Computed values

1. tetragonal Ag<sub>2</sub>ScMg (P4/mmm, #123): r2SCAN+SOC N(E) within ~0.2 eV of E<sub>F</sub> 0.544 states/eV per atom, Fermi velocity averaged over the Fermi surface 6.039 10⁵ m/s
2. Ta6HfRu (I4/mmm): GGA-PBEsol N(E) within ~0.2 eV of E<sub>F</sub> 0.945 states/eV per atom
3. trigonal Al<sub>2</sub>CrNb<sub>3</sub>C<sub>2</sub> (P3m1, #156): HSE06 N(E) within ~0.2 eV of E<sub>F</sub> 0.303 states/eV per atom, Voigt–Reuss–Hill shear modulus 123.1 GPa, VRH-averaged elastic modulus E 304.0 GPa, single-crystal elastic constant C11 334.1 GPa, single-crystal elastic constant C12 105.3 GPa, single-crystal elastic constant C13 133.2 GPa
4. Au2AgAsTe4 (I-42m, no. 121): SG4 N(E) within ~0.2 eV of E<sub>F</sub> 0.428 states/eV per atom
5. monoclinic TiZrTe<sub>4</sub> (P2/m, #10): v2-sregTM (remark: doubtful) N(E) within ~0.2 eV of E<sub>F</sub> 0.333 states/eV per atom
6. rhombohedral Al<sub>5</sub>W (R32, #155): HSE06 N(E) within ~0.2 eV of E<sub>F</sub> 0.256 states/eV per atom
7. cubic Au<sub>3</sub>V (Pm-3m, #221): vdW-DF-C09 N(E) within ~0.2 eV of E<sub>F</sub> 0.858 states/eV per atom, Fermi velocity averaged over the Fermi surface 3.079 10⁵ m/s, degree of spin polarisation around E<sub>F</sub> 45.27 %, single-crystal elastic constant C11 174.0 GPa, single-crystal elastic constant C12 151.8 GPa, single-crystal elastic constant C44 58.19 GPa
8. hexagonal GaInLa (P6<sub>3</sub>/mmc, #194): HSE06 N(E) within ~0.2 eV of E<sub>F</sub> 0.393 states/eV per atom
9. tetragonal CoIr<sub>3</sub> (I4/mmm, #139), uniaxial [001] strain of -2%: GGA-PBEsol N(E) within ~0.2 eV of E<sub>F</sub> 1.215 states/eV per atom, Fermi velocity averaged over the Fermi surface 4.196 10⁵ m/s, degree of spin polarisation around E<sub>F</sub> 3.84 %, largest single-site spin moment (m<sub>max</sub>) 1.038 μB, M<sub>orb</sub> for the most magnetic atomic species 0.007 μB, energy difference ΔE with respect to the unstrained lattice 7.097 meV per atom
10. orthorhombic NiPt (Pmmn, #59), uniaxial [001] strain of -1%: GGA-PBEsol N(E) within ~0.2 eV of E<sub>F</sub> 1.500 states/eV per atom, degree of spin polarisation around E<sub>F</sub> -56.25 %, largest single-site spin moment (m<sub>max</sub>) 0.731 μB, MAE per atom (> 0 for easy axis) 0.587 meV per atom, uniaxial magnetocrystalline anisotropy constant K<sub>u</sub> (positive for easy axis) 7.292 MJ/m³, M<sub>orb</sub> for the most magnetic atomic species 0.023 μB; vs measured: unstrained Ni0.5Pt0.5 (alloy, Fm-3m): ordered moment = 0.28 μB (for Ni, magnetic diffuse neutron scattering)
11. orthorhombic CuSr<sub>2</sub>O<sub>3</sub> (Immm, #71), -1.5% isotropic strain within the (100) plane: r²SCAN N(E) within ~0.2 eV of E<sub>F</sub> 0.113 states/eV per atom, energy difference ΔE with respect to the unstrained lattice 6.008 meV per atom, mean in-plane stress σ<sub>∥</sub> (positive = tensile) -4.312 GPa
12. hexagonal BiSnNa (P6<sub>3</sub>mc, #186), fixed NaSnSb cell: WC N(E) within ~0.2 eV of E<sub>F</sub> 0.126 states/eV per atom
13. L12 Pt<sub>3</sub>Co, uniaxial [001] strain of -0.5%: r²SCAN N(E) within ~0.2 eV of E<sub>F</sub> 0.798 states/eV per atom, Fermi velocity averaged over the Fermi surface 4.232 10⁵ m/s, degree of spin polarisation around E<sub>F</sub> -17.04 %, largest single-site spin moment (m<sub>max</sub>) 2.204 μB; vs measured: unstrained Pt3Co (Pm-3m): ordered moment = 1.64 μB (for Co, polarized neutron diffraction)
14. rhombohedral RuLiSi<sub>2</sub>O<sub>6</sub> (R3, #146): vdW-DF2 N(E) within ~0.2 eV of E<sub>F</sub> 0.436 states/eV per atom, degree of spin polarisation around E<sub>F</sub> -96.91 %, largest single-site spin moment (m<sub>max</sub>) 0.749 μB
15. tetragonal Pt<sub>3</sub>LuGe (P4mm, #99): r²SCAN N(E) within ~0.2 eV of E<sub>F</sub> 0.346 states/eV per atom, Voigt–Reuss–Hill shear modulus 48.92 GPa, VRH-averaged elastic modulus E 130.8 GPa, single-crystal elastic constant C11 204.2 GPa, single-crystal elastic constant C12 106.6 GPa, single-crystal elastic constant C13 92.23 GPa
16. monoclinic Co<sub>3</sub>Cr<sub>2</sub>Mn (C2/m, #12), fixed MnPt<sub>2</sub>Co<sub>3</sub> cell: r2SCAN+rVV10 N(E) within ~0.2 eV of E<sub>F</sub> 1.093 states/eV per atom, degree of spin polarisation around E<sub>F</sub> 48.68 %, largest single-site spin moment (m<sub>max</sub>) 3.845 μB
17. tetragonal Li<sub>2</sub>IrIn (I4/mmm, #139): AM05 (remark: doubtful) N(E) within ~0.2 eV of E<sub>F</sub> 0.372 states/eV per atom, Fermi velocity averaged over the Fermi surface 7.206 10⁵ m/s
18. tetragonal Al<sub>5</sub>N<sub>2</sub>P<sub>2</sub>As (I-4m2, #119), fixed Al<sub>5</sub>N<sub>2</sub>P<sub>2</sub>Sb cell: HSE06 N(E) within ~0.2 eV of E<sub>F</sub> 0.039 states/eV per atom
19. ThSi2-type YSi<sub>2</sub> (I4<sub>1</sub>/amd, #141), +0.5% isotropic strain within the (110) plane: MN12-SX N(E) within ~0.2 eV of E<sub>F</sub> 0.316 states/eV per atom
20. cubic InCuCo<sub>4</sub> (F-43m, #216), spin arrangement: tetrahedral: GGA-PBEsol (remark: doubtful) N(E) within ~0.2 eV of E<sub>F</sub> 1.605 states/eV per atom
21. orthorhombic Pd<sub>3</sub>Ti (Pmmn, #59): r²SCAN N(E) within ~0.2 eV of E<sub>F</sub> 0.482 states/eV per atom
22. cubic InPt<sub>4</sub>Ce (F-43m, #216), +2% isotropic strain within the (001) plane: LDA (VWN) N(E) within ~0.2 eV of E<sub>F</sub> 0.929 states/eV per atom
23. tetragonal NiRu<sub>2</sub>Ti (I-4m2, #119): GAM N(E) within ~0.2 eV of E<sub>F</sub> 1.074 states/eV per atom, Fermi velocity averaged over the Fermi surface 2.924 10⁵ m/s
24. orthorhombic Ga<sub>3</sub>ZnTi<sub>2</sub> (Cmmm, #65), uniaxial [100] strain of -1%: LDA N(E) within ~0.2 eV of E<sub>F</sub> 0.457 states/eV per atom
25. orthorhombic NiNbSi<sub>3</sub> (Cmmm, #65), under uniaxial strain of +1.6% in the [001] direction, other dimensions fixed: GGA-PBEsol N(E) within ~0.2 eV of E<sub>F</sub> 0.498 states/eV per atom, energy difference ΔE with respect to the unstrained lattice 2.754 meV per atom, uniaxial tensile stress (negative in compression) 3.825 GPa
26. cubic Cu<sub>4</sub>CoNb (F-43m, #216), -3% isotropic strain within the (001) plane: r2SCAN+rVV10 (remark: doubtful: the average over energy may be far from the value at the Fermi level itself, and can even change the other way) N(E) within ~0.2 eV of E<sub>F</sub> 0.372 states/eV per atom
27. BaAg2InSe4 (I-42m): LDA N(E) within ~0.2 eV of E<sub>F</sub> 0.314 states/eV per atom
28. tetragonal La<sub>4</sub>PSe<sub>3</sub> (I4/mmm, #139), +0.75% isotropic strain within the (001) plane: r2SCAN+D3(BJ)-ATM N(E) within ~0.2 eV of E<sub>F</sub> 0.495 states/eV per atom
29. orthorhombic Pt<sub>4</sub>Ir<sub>3</sub> (Imm2, #44): HSE06 N(E) within ~0.2 eV of E<sub>F</sub> 1.034 states/eV per atom
30. V2WFe (Fm-3m): HSE06 N(E) within ~0.2 eV of E<sub>F</sub> 0.215 states/eV per atom, Voigt–Reuss–Hill shear modulus 126.3 GPa, VRH-averaged elastic modulus E 324.7 GPa, single-crystal elastic constant C11 485.4 GPa, single-crystal elastic constant C12 134.6 GPa, single-crystal elastic constant C44 101.2 GPa
31. tetragonal Al<sub>4</sub>Co<sub>5</sub> (I4/mmm, #139), -4.5% equibiaxial strain in (001), other strain components zero: LDA N(E) within ~0.2 eV of E<sub>F</sub> 1.134 states/eV per atom, degree of spin polarisation around E<sub>F</sub> -13.86 %, largest single-site spin moment (m<sub>max</sub>) 0.147 μB
32. Ir2PtNi (I-4m2): r²SCAN (remark: doubtful: the average over energy may be far from the value at the Fermi level itself, and can even change the other way) N(E) within ~0.2 eV of E<sub>F</sub> 1.127 states/eV per atom